DFT-PBEsol predicts that the Vac<sub>Cu</sub> (q = 0) defect in CuCrO<sub>2</sub> (C2/m) (32-atom cell) has a mean outward displacement of first-shell atoms from the defect site of 0.059 Å and a maximum change in position of a host atom of 0.099 Å. DFT (LDA) predicts that the (010) surface of GeSc<sub>2</sub>SeTe<sub>3</sub> (Imm2) (14.5 Å film) has an ionization potential (IP) of 4.8 eV. DFT (LDA) predicts that the (11-20) surface of ScYAlN<sub>3</sub> (P3m1) (6.3 Å film) has an electron affinity of 2.3 eV. MACE-MPA-0 (machine-learned potential) gives the Vac<sub>Te</sub> (q = 0) defect (site 1 of 6) in a sheet of InSb<sub>3</sub>Te<sub>6</sub> (20-atom cell, from the pure elements) a defect formation energy of 0.8 eV. revPBE gives Na2CuAgCo4O8 (P-1) (remark: doubtful) a hole effective mass (harmonic mean over directions) of 4.103 m_0. Experiment gives TiO2 (rutile, P42/mnm) an electron affinity of 3.9 eV (approximate). DFT-PBEsol predicts that the (001) surface of TiO<sub>2</sub> (Pnma) (18.1 Å film) has an electron affinity of 4.0 eV. DFT-r2SCAN gives Ga2AlP2As (I-4m2) a theoretical bandgap energy of 1.8 eV. DFT-r2SCAN gives tin on the indium site (SnIn) in ordered In$_{0.5}$Ga$_{0.5}$AlO$_3$ (R3) (1 in 4) a theoretical maximum bandgap in the neighbourhood of the Fermi energy of 3.208 eV and a theoretical energy gap between occupied and unoccupied states of 0.000 eV. PET-MAD-S 1.6 (machine-learned potential) gives TaMo (Pm-3m) a Debye temperature Θ<sub>D</sub> from the average sound velocity of 307.4 K. DFT-PBE predicts that CuZnSSe (P3m1) has a lowest zone-centre optic mode frequency (negative when imaginary) of 62.36 1/cm. DFT-PBE gives the (010) surface of Ge<sub>3</sub>Si<sub>6</sub>C (Cm) (3.8 Å film) (remark: doubtful: it includes the strain energy of another functional's geometry) a surface formation energy of 0.9 J/m2. DFT-r2SCAN gives the Vac<sub>O</sub> (q = 0) defect (site 2 of 6) in WReO<sub>6</sub> (Cmmm) (24-atom cell) an electronic DOS in a window of about ±0.4 eV centered on the Fermi energy of 0.312 states/eV per atom. PET-OMat-S+D3(BJ) (machine-learned potential) gives the (001) surface of c-TiS<sub>2</sub> (4.8 Å film) a surface formation energy of 0.7 J/m2. In experiments on GaAs (F-43m), the volume is 22.59 Å³/atom (diffraction). DFT-PBE predicts that wurtzite GaAs (P63mc) has a V/N of 24 A^3/atom. PBE0 predicts that the Sc<sub>i</sub> (q = 0) defect in YScTa<sub>2</sub>O<sub>8</sub> (P2) (24-atom cell) (remark: doubtful: the moment doesn't fit the electron count, so bands are partly filled on this k-mesh) has a theoretical maximum bandgap in the neighbourhood of the Fermi energy of 4.052 eV, a theoretical energy gap between occupied and unoccupied states of 0.000 eV, a total spin magnetic moment of the cell of 0.750 μ_B and a maximum atom-resolved spin moment of 0.212 μ_B. When Ga2O3 (C2/m) is measured, the volume is 10.44 Å³/atom (273 K, diffraction). MACE-MPA-0 (machine-learned potential) gives β-Ga<sub>2</sub>O<sub>3</sub> (C2/m) a V/N of 11 A^3/atom. DFT-PBE predicts that the (11-20) surface of SnSi<sub>4</sub>C<sub>3</sub>Ge<sub>2</sub> (R3m) (3.5 Å film) has an ionization potential (IP) of 4.6 eV. DFT-PBEsol predicts that the H<sub>O</sub> defect (3-fold site) in monoclinic ZrO<sub>2</sub> (P2<sub>1</sub>/c) (1 in 16) (remark: doubtful: the moment doesn't fit the electron count, so bands are partly filled on this k-mesh) has a total spin magnetic moment of the cell of 0.593 μ_B and a maximum atom-resolved spin moment of 0.054 μ_B. Measurements on bulk ScN (Fm-3m) find a band gap of 0.9 eV. DFT (LDA) gives the (001) surface of rock salt ScN (Fm-3m) (15.8 Å film) a theoretical bandgap energy of 0.0 eV. DFT-r2SCAN predicts that HfZrSiGeO<sub>8</sub> (I-4) (remark: doubtful: it includes the strain energy of another functional's geometry) has an energy of mixing ΔE<sub>mix</sub> (reference states: HfZrGe<sub>2</sub>O<sub>8</sub> and HfZrSi<sub>2</sub>O<sub>8</sub>, both in space group I-4) of 4.554 meV/atom. HSE03 predicts that Pb<sub>3</sub>BrI<sub>5</sub> (P3m1) has a theoretical maximum bandgap in the neighbourhood of the Fermi energy of 2.652 eV and a theoretical energy gap between occupied and unoccupied states of 2.652 eV. DFT-PBE gives Fe8SnGeSi6 (R3) a net spin moment of 0.5 μ_B/atom. vdW-DF2 predicts that the (0001) surface of TiTa<sub>2</sub> (P-3m1) (14.1 Å film) has an electronic DOS in a window of about ±0.2 eV centered on the Fermi energy of 1.654 states/eV per atom. DFT-r2SCAN predicts that MgCd3O4 (Pm-3m) has a bulk elastic modulus of 152 GPa. DFT-PBEsol gives the Vac<sub>O</sub> (q = 0) defect (site 2 of 4) in Mg<sub>4</sub>GeSiO<sub>8</sub> (P3m1) (28-atom cell, from the pure elements) a defect formation energy of 6.0 eV. SevenNet-0 (machine-learned potential) predicts that the Vac<sub>O</sub> (q = 0) defect (4-fold site) in Hf<sub>3</sub>TiO<sub>8</sub> (I-42m) (24-atom cell, from the pure elements) has a defect formation energy of 6.0 eV. DFT-PBE predicts that the (11-20) surface of CuPt-ordered Ga2PAs (R3m) (8.0 Å film) has a surface formation energy of 0.6 J/m2. DFT-PBEsol predicts that a substitutional vanadium impurity at the titanium site (site 3 of 3) in Ti<sub>4</sub>Nb<sub>3</sub>Al<sub>9</sub> (P4/mmm) (1 in 8) has an electronic DOS in a window of about ±0.4 eV centered on the Fermi energy of 0.659 states/eV per atom. DFT-PBEsol predicts that the Vac<sub>Cd</sub> (q = 0) defect (site 1 of 2) in MgCdZnO<sub>3</sub> (P3m1) (36-atom cell) (remark: doubtful: the moment doesn't fit the electron count, so bands are partly filled on this k-mesh) has a total spin magnetic moment of the cell of 1.837 μ_B and a maximum atom-resolved spin moment of 0.438 μ_B. DFT-PBEsol predicts that the (110) surface of Be2MnCo (Fm-3m) (3.7 Å film) has a surface formation energy of 2.7 J/m2. rVV10 predicts that a 2D slab of WMoTe<sub>4</sub> (Cm) (1 layer) has an electron affinity of 3.9 eV. revPBE predicts that the (11-20) surface of Zn<sub>4</sub>S<sub>3</sub>Se (P3m1) (7.7 Å film) has an electron affinity of 3.3 eV.